Within r²SCAN, a (0001)-oriented surface of hcp Ir (P63/mmc, #194) (15.6 Å film) is found to have a computed band gap of 0.00 eV. In experiments on bulk Ir (phase not stated), the band gap is 0 eV (metallic, no gap).
A (110)-oriented surface of rock salt InP (3.9 Å film) was studied in revPBE, where its computed band gap equals 0.00 eV. Experimentally, bulk InP (zincblende, F-43m) has a band gap of 1.42 eV (0 K).
Within PBE0, GaAl2In9Te3Se9 (P31m, #157) is found to have a computed band gap of 1.90 eV.
The (110) surface of LiH (Fm-3m) (8.5 Å film) was studied in HSE, where its computed band gap equals 4.24 eV.
Within GGA-PBEsol, a (110) thin film of PtNi (about 8 Å thick ({100} on the underlying cubic axes), with Cu for the outermost Pt) is found to have a computed band gap of 0.00 eV.
The (010) surface of VFeB2 (Amm2) (9.0 Å film) was studied in GGA-PBE, where its computed band gap equals 0.00 eV.
TiMoC (I-4m2) was studied in GGA-PBE, where its computed band gap equals 0.00 eV.
ordered Ge0.25Sn0.75O2 (P3, #143) was studied in PBE+D3, where its computed band gap equals 2.09 eV.
Within rev-vdW-DF2, WMoNb2S4Se4 (Pm, #6) is found to have a computed band gap of 0.00 eV.
Within GGA-PBEsol, a (0001)-oriented surface of beta-Si3N4 (P63/m, #176) (4.4 Å film) is found to have a computed band gap of 1.11 eV. Experiment gives bulk Si3N4 (amorphous) a band gap of 5.0 eV (298 K).
Within DFT-LDA, the (111) surface of L12 TaCo3 (Pm-3m) (4.1 Å film) is found to have a computed band gap of 0.00 eV.
rock-salt SnTe (Fm-3m) was studied in PBE0, where its computed band gap equals 0.90 eV. As measured, it has a band gap of 0.2 eV.
A (100)-oriented surface of AlNaGe (P4/nmm, #129) (6.2 Å film) was studied in GGA-PBE, where its computed band gap equals 0.00 eV.
Within PBE0@PBE, GeSiO4 (P21) is found to have a computed band gap of 6.67 eV.
Within GGA-PBE, the (001) surface of Ni3Sn2Sb2 (C2/m) (10.2 Å film) is found to have a computed band gap of 0.00 eV.
Within HSE06+D3(BJ), GaLiI4 (P-4m2, #115) is found to have a computed band gap of 0.27 eV.
A (110)-oriented surface of β-Li3Sb (6.9 Å film) was studied in GGA-PBEsol, where its computed band gap equals 0.62 eV. Experimentally, bulk Li3Sb (β, Fm-3m) has a band gap of 1.25 eV.
A (100)-oriented surface of Cu3Mn2 (C2/m, #12) (3.7 Å film) was studied in GGA-PBE, where its computed band gap equals 0.00 eV.
Within r²SCAN, Li7Au2N3 (R-3m) is found to have a computed band gap of 0.50 eV.
Within PW91, SnGeCSiO8 (Imm2) is found to have a computed band gap of 1.93 eV.
A (001) film of ScAg2 (about 14 Å thick, with Cu for the outermost Ag) was studied in PW91, where its computed band gap equals 0.00 eV.
Within HSE03, GeSi2 (P3m1, #156) is found to have a computed band gap of 0.99 eV.
Within HSE06@PBE, a 2D sheet of ZnPtO2 (P4/nmm, #129) (3 layers) is found to have a computed band gap of 2.18 eV.
The (110) surface of CsCl-type CsH (Pm-3m) (5.4 Å film) was studied in HSEsol, where its computed band gap equals 2.80 eV. As measured, CsH (Fm-3m) has a band gap of 4.4 eV (at zero pressure).
A (11-20)-oriented surface of La2O2Se (P-3m1, #164) (4.0 Å film) was studied in HSE06@PBE, where its computed band gap equals 3.53 eV.
Within GGA-PBE, a (111)-oriented surface of β-Pd3Mg (Pm-3m, #221) (9.0 Å film) is found to have a computed band gap of 0.00 eV.
Within GGA-PBEsol, the (0001) surface of α-Ga2O3 (R-3c) (9.0 Å film) is found to have a computed band gap of 2.87 eV. In the lab, bulk Ga2O3 (α, corundum, R-3c) shows a band gap of 5.1 eV.
Within PBE+D3(BJ), a (11-20)-oriented surface of ordered Sn0.25Ge0.75 (R3m, #160) (4.2 Å film, hydrogen-capped) is found to have a computed band gap of 1.65 eV.
HfSnO3 (R-3, #148) was studied in GGA-PBEsol, where its computed band gap equals 2.11 eV.
Within GGA-PBE, a (100)-oriented surface of AuCd-type PtMo (6.7 Å film) is found to have a computed band gap of 0.00 eV.
Within GGA-PBE, SnGe2SeTe2 (P3m1, #156) is found to have a computed band gap of 0.34 eV.
Al2InSc3Y2N8 (Pm, #6) was studied in vdW-DF, where its computed band gap equals 0.84 eV.